First-principles data

Mg3ZnO4 (Cmmm), -3% biaxial strain in the (001) plane by DFT-PBEsol -> softest optical mode frequency at q = 0 (negative if unstable) 166.6 1/cm
ordered In$_{0.5}$Ga$_{0.5}$N (#156), +1.5% biaxial strain parallel to (0001), zero out-of-plane strain by DFT (r2SCAN) -> softest optical mode frequency at q = 0 (negative if unstable) 115.6 1/cm
WZ aluminum arsenide, biaxially strained by -2% in the (10-10) plane by GFN1-xTB (tight binding) -> softest optical mode frequency at q = 0 (negative if unstable) 25.95 1/cm
niobium disulphide, free-standing 2D crystal, +6% equibiaxial in-plane strain by MACE-MPA-0 (machine-learned potential) -> softest optical mode frequency at q = 0 (negative if unstable) 150.7 1/cm
SSeW, free-standing 2D crystal, -0.75% equibiaxial in-plane strain by CHGNet 0.3.0 (machine-learned potential) -> softest optical mode frequency at q = 0 (negative if unstable) 156.6 1/cm
AgIn intermetallic (#123) by PET-OMat-S (machine-learned potential) -> softest optical mode frequency at q = 0 (negative if unstable) 74.76 1/cm
TaWSe$_{8}$ (tantalum tungsten selenide) (#89) by PET-OMat-S (machine-learned potential) -> softest optical mode frequency at q = 0 (negative if unstable) 26.21 1/cm
TaMoSe4 (P-6m2) by PBE+D3(BJ) -> softest optical mode frequency at q = 0 (negative if unstable) 24.73 1/cm
vacancy-ordered double perovskite cesium chloroplatinate (#225), biaxially strained by +0.75% in the (001) plane by DFT-PBEsol -> softest optical mode frequency at q = 0 (negative if unstable) 47.55 1/cm, orientationally averaged electronic relative permittivity ε$_{r}$,∞ 3.217, long-wavelength index of refraction (isotropic average) 1.794; vs experiment: Cs2PtCl6 (Fm-3m): refractive index 1.757 (on a powder)
BInNP (#187) by DFT (LDA) -> softest optical mode frequency at q = 0 (negative if unstable) -139.0 1/cm
CdSSeZn (#156) by PET-OMat-S (machine-learned potential) -> softest optical mode frequency at q = 0 (negative if unstable) 48.17 1/cm
table salt (#186), cell parameters taken from AgCl by DFT-PBE -> softest optical mode frequency at q = 0 (negative if unstable) 24.85 1/cm